[GFN1-xTB (tight binding)] Ti₄HfC₅ (R3̄m, #166): volume = 10 Å³ per atom
[DFT (r2SCAN)] Pb₂H₃Br (P3̄m1, #164): volume = 18 Å³ per atom
[hybrid DFT (HSE06)] GaIn₄N₅ (I4/m, #87), uniaxially strained by +1.6% along [100]: volume = 12 Å³ per atom
[PET-OMat-S (machine-learned potential)] VNbLi₂Te₄ (P6̄m2, #187): volume = 23 Å³ per atom
[MACE-MPA-0 (machine-learned potential)] PuNaCO₅ (P6₃/mmc, #194): volume = 14 Å³ per atom
[hybrid DFT (HSE06)] cubic CaVO3 (Pm-3m): volume = 11 Å³ per atom
[DFT (r2SCAN)] Al₅PtCo₄ (P4/mmm, #123), (001) in-plane biaxial strain of -0.8%: volume = 12 Å³ per atom
[hybrid DFT (HSE06)] IrCu4Ag (P3m1), +1% uniaxial strain along [11-20]: volume = 13 Å³ per atom
[DFT (r2SCAN)] SnNa₂SeTe (P2₁/m, #11): volume = 33 Å³ per atom
[DFT-PBEsol] Y₂Mg (I4/mmm, #139), (100) in-plane biaxial strain of +1.5%: volume = 29 Å³ per atom
[BLYP] TiTlAg₃S₄ (P4̄3m, #215): volume = 29 Å³ per atom
[PBEsol0] BiAuTe (C2/c, #15): volume = 28 Å³ per atom
[DFT-PBEsol] Ba2Y2O5 (P4/mmm): volume = 18 Å³ per atom
[PET-MAD-S 1.6 (machine-learned potential)] Al₃Pt₂ (P3̄m1, #164): volume = 16 Å³ per atom
[hybrid DFT (HSE06)] Fe₇Si₂O₁₂ (C2/c, #15): volume = 10 Å³ per atom
[MACE-MPA-0 (machine-learned potential)] Mo₄La₂O₁₅ (P2₁/c, #14): volume = 15 Å³ per atom
[r2SCAN+rVV10] PbIn₄Ge₃Te₄ (Pm, #6), (001) in-plane biaxial strain of +1.5%: volume = 33 Å³ per atom
[DFT (r2SCAN)] AlAuV₄Si₂ (P6̄m2, #187): volume = 15 Å³ per atom
[PET-OMat-S (machine-learned potential)] NiPtCo (P3m1, #156), (112̄0) in-plane biaxial strain of +1.5%: volume = 13 Å³ per atom
[DFT-PBEsol] Ca2Zn4AlGa3 (C222): volume = 18 Å³ per atom
[DFT (LDA)] GaNi₉Sc₂ (P4/mmm, #123), (001) in-plane biaxial strain of +2.4%: volume = 12 Å³ per atom
[DFT (r2SCAN)] Sc2HfNiCu2Al3 (Ima2): volume = 16 Å³ per atom
[r2SCAN+D3(BJ)] C₈H₁₄O₄ (P1, #1), (010) in-plane biaxial strain of +1%: volume = 8 Å³ per atom; vs experiment: unstrained C8H14O4 (P1): volume 8.53 Å³/atom (296 K, diffraction)
[SevenNet-l3i5+D3(BJ) (machine-learned potential)] Be₂KBO₃F₂ (R32, #155), initial space group R32: volume = 12 Å³ per atom; vs experiment: volume 11.78 Å³/atom (diffraction)